Q: What does PET-OMAD-S (machine-learned potential) give for Ga2BC2 [I4/mmm]?
A: The elastic tensor component C44 is 5.13 GPa.

Task: estimate the DFT-PBEsol result for L12 Co₃Nb.
Answer: elastic tensor component C44 181.8 GPa, Poisson's ratio (Voigt–Reuss–Hill average) 0.265, vL (polycrystal) 6.863 km/s, polycrystalline transverse sound velocity 3.882 km/s and Debye temperature from elastic constants 569.4 K

Q: What does PET-MAD-S 1.6 (machine-learned potential) give for NbTaHf₂N₄ [No. 156] (P3m1 order with 10% unlike pairs)?
A: The elastic tensor component C44 is 169.3 GPa, the largest normal-mode wavenumber at the simulation cell's Brillouin-zone center is 662.1 cm^-1, the energy difference ΔE with respect to the P3m1 arrangement having 20% dissimilar-atom pairs is 4.366 meV/atom, the Poisson's ratio (Voigt–Reuss–Hill average) is 0.203, the vL (polycrystal) is 6.141 km/s and the polycrystalline transverse sound velocity is 3.748 km/s.

Q: What does MACE-MPA-0 (machine-learned potential) give for AlBi₂TiO₆ [No. 146]?
A: The elastic tensor component C44 is 39.99 GPa, the Poisson's ratio (Voigt–Reuss–Hill average) is 0.334, the vL (polycrystal) is 4.589 km/s, the polycrystalline transverse sound velocity is 2.291 km/s and the Debye temperature from elastic constants is 333.8 K.

Task: estimate the Stillinger-Weber (force field) result for ordered Cd₀.₅Zn₀.₅Se [No. 156] (on the lattice of CdZnS2).
Answer: elastic tensor component C44 39.76 GPa, Poisson's ratio (Voigt–Reuss–Hill average) 0.329, vL (polycrystal) 4.710 km/s, polycrystalline transverse sound velocity 2.377 km/s and Debye temperature from elastic constants 282.5 K

Task: estimate the MACE-MPA-0 (machine-learned potential) result for Al3PAs2 [I-4m2] (on the lattice of Ga3PAs2).
Answer: elastic tensor component C44 51.58 GPa, Poisson's ratio (Voigt–Reuss–Hill average) 0.303, vL (polycrystal) 6.492 km/s, polycrystalline transverse sound velocity 3.448 km/s and Debye temperature from elastic constants 405.3 K

Q: What does MACE-MPA-0 (machine-learned potential) give for Ca2TiSnO6 [P4/mmm]?
A: The elastic tensor component C44 is 82.16 GPa, the Poisson's ratio (Voigt–Reuss–Hill average) is 0.269, the vL (polycrystal) is 8.034 km/s, the polycrystalline transverse sound velocity is 4.514 km/s and the Debye temperature from elastic constants is 642.9 K.

Q: What does DFT-PBE give for wurtzite BiIn?
A: The elastic tensor component C44 is 11.22 GPa, the Poisson's ratio (Voigt–Reuss–Hill average) is 0.306, the vL (polycrystal) is 2.694 km/s, the polycrystalline transverse sound velocity is 1.425 km/s and the Debye temperature from elastic constants is 138.4 K.
Experiment gives BiIn (B10 tetragonal, P4/nmm) a Debye temperature of 140 K (calorimetric, low-temperature limit).

Task: estimate the MACE-MPA-0 (machine-learned potential) result for AgNa₂I₃ [No. 164].
Answer: elastic tensor component C44 8.81 GPa, Poisson's ratio (Voigt–Reuss–Hill average) 0.328, vL (polycrystal) 2.567 km/s, polycrystalline transverse sound velocity 1.300 km/s and Debye temperature from elastic constants 135.6 K

Task: estimate the r²SCAN+D3(BJ) result for Mg₄Hg₂Se₃Te₃ [No. 156].
Answer: elastic tensor component C44 11.58 GPa, Poisson's ratio (Voigt–Reuss–Hill average) 0.366, vL (polycrystal) 3.475 km/s, polycrystalline transverse sound velocity 1.596 km/s and Debye temperature from elastic constants 172.0 K

Task: estimate the DFT-PBE result for NbN [Fm-3m].
Answer: elastic tensor component C44 74.21 GPa, Poisson's ratio (Voigt–Reuss–Hill average) 0.322, vL (polycrystal) 7.614 km/s, polycrystalline transverse sound velocity 3.900 km/s and Debye temperature from elastic constants 586.4 K
When it is measured, the C44 is 117 GPa (295 K, neutron scattering), the Poisson's ratio is 0.26 (sound velocity) and the Debye temperature is 363 K (calorimetric, heat capacity). When NbN (hexagonal epsilon-NbN, P63/mmc) is measured, the longitudinal speed of sound is 8.77 km/s (ceramic, 300 K, ultrasonic interferometry) and the transverse speed of sound is 4.91 km/s (ceramic, 300 K, ultrasonic interferometry).

Task: estimate the DFT-PBE result for ordered TiS₁.₇₅Se₀.₂₅ [No. 160] (remark: doubtful).
Answer: elastic tensor component C44 24.54 GPa, Poisson's ratio (Voigt–Reuss–Hill average) 0.247, vL (polycrystal) 4.814 km/s, polycrystalline transverse sound velocity 2.788 km/s and Debye temperature from elastic constants 338.5 K

Task: estimate the MACE-MPA-0 (machine-learned potential) result for Cu₂NiCo [No. 99].
Answer: elastic tensor component C44 99.38 GPa, Poisson's ratio (Voigt–Reuss–Hill average) 0.304, vL (polycrystal) 5.362 km/s, polycrystalline transverse sound velocity 2.848 km/s and Debye temperature from elastic constants 420.2 K

Task: estimate the PET-OMat-S (machine-learned potential) result for CdAuPr [No. 194].
Answer: elastic tensor component C44 18.65 GPa, Poisson's ratio (Voigt–Reuss–Hill average) 0.353, vL (polycrystal) 2.940 km/s, polycrystalline transverse sound velocity 1.401 km/s and Debye temperature from elastic constants 161.3 K

Q: What does PET-OMat-S (machine-learned potential) give for TaSi5C5Sn [P3]?
A: The elastic tensor component C44 is 91.61 GPa, the Poisson's ratio (Voigt–Reuss–Hill average) is 0.256, the vL (polycrystal) is 7.273 km/s, the polycrystalline transverse sound velocity is 4.165 km/s and the Debye temperature from elastic constants is 595.8 K.

Task: estimate the PBE+D3 result for Hg₃SSeTe [No. 156].
Answer: elastic tensor component C44 8.21 GPa, Poisson's ratio (Voigt–Reuss–Hill average) 0.398, vL (polycrystal) 2.792 km/s, polycrystalline transverse sound velocity 1.151 km/s and Debye temperature from elastic constants 124.6 K

Task: estimate the DFT (LDA) result for Na₆SbBi [No. 187].
Answer: elastic tensor component C44 8.55 GPa, Poisson's ratio (Voigt–Reuss–Hill average) 0.241, vL (polycrystal) 3.235 km/s, polycrystalline transverse sound velocity 1.890 km/s and Debye temperature from elastic constants 204.7 K

Q: What does DFT (LDA) give for Au [No. 225]?
A: The elastic tensor component C44 is 37.83 GPa, the Poisson's ratio (Voigt–Reuss–Hill average) is 0.437, the vL (polycrystal) is 3.412 km/s, the polycrystalline transverse sound velocity is 1.139 km/s and the Debye temperature from elastic constants is 151.1 K.
Measurements on Au (Fm-3m) find a C44 of 42 GPa (fcc), a Poisson's ratio of 0.42 (fcc, as drawn), a longitudinal speed of sound of 3240 m/s (293 K, hard drawn), a transverse speed of sound of 1.2 km/s (polycrystal, 295 K) and a Debye temperature of 165 K (low-temperature value).

Task: estimate the PET-OMat-S (machine-learned potential) result for Ag₂MnLa [No. 123].
Answer: elastic tensor component C44 31.50 GPa and Poisson's ratio (Voigt–Reuss–Hill average) 0.344

Task: estimate the SevenNet-0+D3(BJ) (machine-learned potential) result for GaInAl₂Se₆ [No. 146].
Answer: elastic tensor component C44 15.01 GPa, Poisson's ratio (Voigt–Reuss–Hill average) 0.385, vL (polycrystal) 4.377 km/s, polycrystalline transverse sound velocity 1.892 km/s and Debye temperature from elastic constants 227.5 K

Q: What does SevenNet-l3i5 (machine-learned potential) give for In₃Ca₂As₃ [No. 99]?
A: The elastic tensor component C44 is 2.96 GPa.

Q: What does PET-MAD-S 1.6 (machine-learned potential) give for LiSbS₃ [No. 161]?
A: The elastic tensor component C44 is 29.71 GPa, the Poisson's ratio (Voigt–Reuss–Hill average) is 0.273, the vL (polycrystal) is 4.841 km/s, the polycrystalline transverse sound velocity is 2.706 km/s and the Debye temperature from elastic constants is 329.7 K.

Q: What does GFN1-xTB (tight binding) give for Ge3C [P-4m2]?
A: The elastic tensor component C44 is 50.36 GPa, the Poisson's ratio (Voigt–Reuss–Hill average) is 0.285, the calculated Vickers hardness (empirical relation) is 7.444 GPa, the vL (polycrystal) is 5.567 km/s, the polycrystalline transverse sound velocity is 3.053 km/s and the Debye temperature from elastic constants is 386.4 K.

Q: What does DFT (LDA) give for rocksalt InP?
A: The elastic tensor component C44 is 30.54 GPa.